DFT results

Compound & Space group & Case & Method & Result & lab value \\
\hline
LiMgAlMo3O12 & #2 & - & DFT-r2SCAN & maximum directional lattice thermal conductivity at 300 K from the Boltzmann transport equation with r2SCAN 1.89 W/(m K) & - \\
Al2SeO6 & #136 & temperature: 300 & DFT-r2SCAN & maximum directional lattice thermal conductivity at 300 K from the Boltzmann transport equation with r2SCAN 42.42 W/(m K); directionally averaged lattice thermal conductivity κ_l at 300 K for a monoisotopic composition (Peierls–Boltzmann equation, r2SCAN) 38.95 W/(m K); 4-phonon to total scattering rate ratio for heat-carrying modes (phonon BTE, r2SCAN, 300 K) 2.2 %; cutoff MFP giving half of the total lattice thermal conductivity at 300 K by the BTE with the r2SCAN meta-GGA 74.7 nm; a-axis lattice thermal conductivity at 300 K (r2SCAN, phonon BTE) 35.52 W/(m K); lattice thermal conductivity along the b axis at 300 K (BTE, r2SCAN) 35.52 W/(m K) & - \\
beta-GaO(OH) & Pmn21 & - & r2SCAN+rVV10 & maximum directional lattice thermal conductivity at 300 K from the Boltzmann transport equation with r2SCAN 19.03 W/(m K) & - \\
Zn2VIO7 & Pc & - & DFT-r2SCAN & maximum directional lattice thermal conductivity at 300 K from the Boltzmann transport equation with r2SCAN 1.97 W/(m K) & - \\
marcasite FeTe2 & - & - & DFT-r2SCAN & maximum directional lattice thermal conductivity at 300 K from the Boltzmann transport equation with r2SCAN 19.41 W/(m K); κ_L(isotopically pure)/κ_L(natural) − 1 (r2SCAN, 300 K) 7.4 % & - \\
ZrGe2O6 & #162 & - & DFT-r2SCAN & maximum directional lattice thermal conductivity at 300 K from the Boltzmann transport equation with r2SCAN 17.74 W/(m K) & - \\
bridgmanite (MgSiO3) & - & - & DFT-r2SCAN & maximum directional lattice thermal conductivity at 300 K from the Boltzmann transport equation with r2SCAN 16.19 W/(m K) & - \\
Li3MoO4 & P-1 & temperature: 300 & DFT-r2SCAN & maximum directional lattice thermal conductivity at 300 K from the Boltzmann transport equation with r2SCAN 5.19 W/(m K); directionally averaged lattice thermal conductivity κ_l at 300 K for a monoisotopic composition (Peierls–Boltzmann equation, r2SCAN) 4.35 W/(m K); 4-phonon to total scattering rate ratio for heat-carrying modes (phonon BTE, r2SCAN, 300 K) 11.1 %; cutoff MFP giving half of the total lattice thermal conductivity at 300 K by the BTE with the r2SCAN meta-GGA 19.7 nm; a-axis lattice thermal conductivity at 300 K (r2SCAN, phonon BTE) 3.80 W/(m K); lattice thermal conductivity along the b axis at 300 K (BTE, r2SCAN) 4.28 W/(m K) & - \\
AcTaO4 & Cmc21 & - & DFT-r2SCAN & maximum directional lattice thermal conductivity at 300 K from the Boltzmann transport equation with r2SCAN 5.31 W/(m K) & - \\
CuTaO3 & #12 & - & DFT-r2SCAN & maximum directional lattice thermal conductivity at 300 K from the Boltzmann transport equation with r2SCAN 4.92 W/(m K) & - \\
rock-salt SrO & - & temperature: 300 & DFT-r2SCAN & maximum directional lattice thermal conductivity at 300 K from the Boltzmann transport equation with r2SCAN 13.35 W/(m K); directionally averaged lattice thermal conductivity κ_l at 300 K for a monoisotopic composition (Peierls–Boltzmann equation, r2SCAN) 13.40 W/(m K); 4-phonon to total scattering rate ratio for heat-carrying modes (phonon BTE, r2SCAN, 300 K) 12.1 %; cutoff MFP giving half of the total lattice thermal conductivity at 300 K by the BTE with the r2SCAN meta-GGA 99.1 nm; a-axis lattice thermal conductivity at 300 K (r2SCAN, phonon BTE) 13.35 W/(m K); lattice thermal conductivity along the b axis at 300 K (BTE, r2SCAN) 13.35 W/(m K) & thermal conductivity = 5 W/(m K) (cubic, 293 K) \\
ZnInGaO4 & R3m & - & DFT-r2SCAN & maximum directional lattice thermal conductivity at 300 K from the Boltzmann transport equation with r2SCAN 25.22 W/(m K) & - \\
Cs3BS3 & #14 & - & DFT-r2SCAN & maximum directional lattice thermal conductivity at 300 K from the Boltzmann transport equation with r2SCAN 0.39 W/(m K) & - \\
Ag2W2O7 & #2 & - & DFT-r2SCAN & maximum directional lattice thermal conductivity at 300 K from the Boltzmann transport equation with r2SCAN 1.50 W/(m K) & - \\
Mg3Sb2 & P-3m1 & temperature: 300 & r2SCAN+rVV10 & maximum directional lattice thermal conductivity at 300 K from the Boltzmann transport equation with r2SCAN 1.60 W/(m K); directionally averaged lattice thermal conductivity κ_l at 300 K for a monoisotopic composition (Peierls–Boltzmann equation, r2SCAN) 1.58 W/(m K); 4-phonon to total scattering rate ratio for heat-carrying modes (phonon BTE, r2SCAN, 300 K) 13.3 %; cutoff MFP giving half of the total lattice thermal conductivity at 300 K by the BTE with the r2SCAN meta-GGA 7.7 nm; a-axis lattice thermal conductivity at 300 K (r2SCAN, phonon BTE) 1.55 W/(m K); lattice thermal conductivity along the b axis at 300 K (BTE, r2SCAN) 1.55 W/(m K) & thermal conductivity = 1.55 W/(m K) (single crystal, in the basal plane, steady state below 300 K) \\
Zn5In2Te8 & #119 & - & r2SCAN+rVV10 & maximum directional lattice thermal conductivity at 300 K from the Boltzmann transport equation with r2SCAN 4.58 W/(m K) & - \\
SnSiTe2 & #6 & - & r2SCAN+rVV10 & maximum directional lattice thermal conductivity at 300 K from the Boltzmann transport equation with r2SCAN 2.99 W/(m K) & - \\
HoWB4 & #55 & - & DFT-r2SCAN & maximum directional lattice thermal conductivity at 300 K from the Boltzmann transport equation with r2SCAN 45.66 W/(m K); κ_L(isotopically pure)/κ_L(natural) − 1 (r2SCAN, 300 K) 4.7 % & - \\
Mg2HgCdS4 & #121 & - & r2SCAN+rVV10 & maximum directional lattice thermal conductivity at 300 K from the Boltzmann transport equation with r2SCAN 4.19 W/(m K); isotope effect P = κ_pure/κ_nat − 1 on the lattice thermal conductivity at 300 K in vdW-corrected r2SCAN 1.57 % & - \\
wolframite-type ScTaO4 & - & - & DFT-r2SCAN & maximum directional lattice thermal conductivity at 300 K from the Boltzmann transport equation with r2SCAN 11.89 W/(m K) & - \\
La2SeS2 & P-3m1 & - & r2SCAN+rVV10 & maximum directional lattice thermal conductivity at 300 K from the Boltzmann transport equation with r2SCAN 3.75 W/(m K) & - \\
In3AlP4 & I-42m & temperature: 300 & DFT-r2SCAN & maximum directional lattice thermal conductivity at 300 K from the Boltzmann transport equation with r2SCAN 35.67 W/(m K); directionally averaged lattice thermal conductivity κ_l at 300 K for a monoisotopic composition (Peierls–Boltzmann equation, r2SCAN) 35.23 W/(m K); 4-phonon to total scattering rate ratio for heat-carrying modes (phonon BTE, r2SCAN, 300 K) 15.5 %; cutoff MFP giving half of the total lattice thermal conductivity at 300 K by the BTE with the r2SCAN meta-GGA 575.3 nm; a-axis lattice thermal conductivity at 300 K (r2SCAN, phonon BTE) 35.67 W/(m K); lattice thermal conductivity along the b axis at 300 K (BTE, r2SCAN) 35.67 W/(m K) & - \\
wurtsalt ZnZrN2 & P3m1 & - & DFT-r2SCAN & maximum directional lattice thermal conductivity at 300 K from the Boltzmann transport equation with r2SCAN 8.24 W/(m K) & - \\
Cu2Ga2Se3S & #5 & - & r2SCAN+rVV10 & maximum directional lattice thermal conductivity at 300 K from the Boltzmann transport equation with r2SCAN 8.34 W/(m K) & - \\